Calculated properties

CHGNet 0.3.0+D3(BJ) (machine-learned potential) gives an atomically thin sheet of orthorhombic CuGeO3 (2L) (remark: not the ground state) a cleavage energy of 0.71 J/m2.
DFT-HSE06 gives vacancy-ordered double perovskite Rb2ZrCl6 a volume of 31.1 Å³/atom. Experiment gives it a volume of 29.29 Å³/atom (diffraction).
optPBE-vdW gives a Ti2Ru3Ga(101) slab [P4/mmm] (slab thickness = 11.5 Å) a work function of 3.89 eV.
MACE-MPA-0 (machine-learned potential) predicts that SiGeC3 [Cm] has a bulk modulus of 175 GPa.
DFT-r2SCAN predicts that FeCo3Ni2 [C2/m] has a density of states within about 0.2 eV of the Fermi level of 0.876 states/eV per atom, a spin polarisation near the Fermi level of -69.32 % and a largest spin moment on one atom of 2.874 μB.
DFT-PBEsol gives the neutral point defect V_Sn in Cu2HgSnSe3Te [Cm] (32 atoms per supercell, pure elements as reference) a defect formation energy of 2.27 eV.
DFT-HSE06 gives Ga2BiSbO8 [Cmmm] a calculated band gap of 1.64 eV.
WC gives Sn5Ge7 [P3m1] a calculated gap between filled and empty levels of 0.000 eV.
DFT-r2SCAN gives Sc3Si [Pnma] an energy of formation of -0.50 eV/atom.
DFT-PBEsol predicts that PdCuZnAl [P4mm] has a density of states within about 0.2 eV of the Fermi level of 0.284 states/eV per atom, a mean Fermi velocity of 10.30 10⁵ m/s, a shear modulus (Hill average) of 43.87 GPa, a Young's modulus (Hill average) of 119.8 GPa, an elastic constant C11 of 160.8 GPa and an elastic constant C12 of 143.8 GPa.
vdW-DF3-opt2 predicts that a neutral Bi vacancy in Bi3Se3O [P63/m] (28-atom cell) (remark: doubtful) has a density of states within about 0.4 eV of the Fermi level of 0.177 states/eV per atom.
DFT-r2SCAN gives a neutral F interstitial in Cu2MnGeSe4 [Pmn21] (32-atom cell, from the pure elements) a defect formation energy of -2.29 eV.
DFT (LDA) predicts that a MnRh6Al5(010) slab [Cmmm] (slab thickness = 18.9 Å) (remark: doubtful: it includes the strain energy of another functional's geometry) has a surface energy of 2.44 J/m2.
HSEsol gives a VPdS2(11-20) slab [P-6m2] (slab thickness = 9.2 Å) (remark: doubtful: it includes the strain energy of another functional's geometry) a surface energy of 1.21 J/m2.
DFT-HSE06 gives BaMg9Al3 [C2/m] a density of states within about 0.4 eV of the Fermi level of 0.358 states/eV per atom.
SCAN+rVV10 gives the point defect Bi_Te in ordered Mg0.25Cd0.75Se0.5Te0.5 [Cmm2] (1 of 8 replaced) (remark: doubtful: the moment doesn't fit the electron count, so bands are partly filled on this k-mesh) a net spin moment of the cell of 0.713 μB and a largest spin moment on one atom of 0.145 μB.
DFT-r2SCAN predicts that a BaCu2Al(11-20) slab [R-3m] (slab thickness = 12.8 Å) has a mean distance to the nearest neighbour of 2.639 Å, a distance between the film's outermost nuclei of 11.81 Å and a shortest distance between two atoms of 2.421 Å.
mTASK gives CsCuF3 [I4/mcm] a density of states within about 0.4 eV of the Fermi level of 0.209 states/eV per atom.
TM predicts that Y2In4O9 [Cm] (remark: doubtful: it includes the strain energy of another functional's geometry) has an energy of formation of -2.35 eV/atom.
DFT-HSE06 predicts that HfSnS2Te2 [Cm] has a density of states within about 0.4 eV of the Fermi level of 0.202 states/eV per atom.
DFT-PBEsol predicts that the point defect Ta_Al in zinc-blende AlSb (1 of 27 replaced) has a substitution energy of 3.15 eV.
DFT-HSE06 gives the point defect Si_N (site 3 of 4) in ordered Y3Sc0.5In0.5N4 [P2/m] (1 of 16 replaced) a calculated widest gap near the Fermi level of 0.535 eV, a calculated gap between filled and empty levels of 0.535 eV, a net spin moment of the cell of 1 μB and a largest spin moment on one atom of 0.275 μB.
DFT-r2SCAN gives GdRhSi [Pnma] a density of states within about 0.4 eV of the Fermi level of 0.465 states/eV per atom, a spin polarisation near the Fermi level of 2.03 % and a largest spin moment on one atom of 6.857 μB.
DFT-PBEsol gives a SrGaSi(11-20) slab [P-6m2] (slab thickness = 10.4 Å) a work function of 3.73 eV.
r2SCAN+SOC gives a neutral Ta vacancy in TaNb2WC3 [R3m] (28-atom cell) a density of states within about 0.4 eV of the Fermi level of 0.413 states/eV per atom.
DFT-PBEsol gives the (11-20) surface of Zr4AlC2Sb [P-6m2] (6.7 Å film) a work function of 3.40 eV.
r2SCAN+rVV10 gives Bi substituting for Te (next to 3 As) in Sn2As2Te5 [P-3m1] (1 in 20) (remark: doubtful) a substitution energy of -0.18 eV.
DFT-r2SCAN gives the point defect As_S in ordered AgAlS0.5Te1.5 [C2] (1 of 4 replaced) a lattice constant a of 13.11 Å, a lattice constant b of 6.326 Å, a lattice constant c of 6.144 Å, a mean distance from the doped site to its 4 nearest neighbours of 2.483 Å and a change in volume per atom of 0.662 %.
DFT-HSE06 predicts that a (110)-oriented film of Fe2Ge (≈11 Å thick, Fe → Ru substitution at the outermost Fe sites) has a density of states within about 0.2 eV of the Fermi level of 0.441 states/eV per atom, a spin polarisation near the Fermi level of -18.34 % and a largest spin moment on one atom of 2.979 μB.
DFT-HSE06 predicts that the point defect Ir_Rh in CuRhSiS4 [Imma] (1 of 4 replaced) has a calculated widest gap near the Fermi level of 1.840 eV and a calculated gap between filled and empty levels of 1.840 eV.
DFT-HSE06 gives the neutral point defect V_O (next to 2 Ge and 1 Hf) in Hf2TiGeO8 [P2/m] (24-atom supercell) a calculated widest gap near the Fermi level of 1.760 eV and a calculated gap between filled and empty levels of 1.181 eV.
DFT-r2SCAN predicts that Zr substituting for Ta in TaW7 [P4/mmm] (1 in 4) has a density of states within about 0.4 eV of the Fermi level of 0.371 states/eV per atom.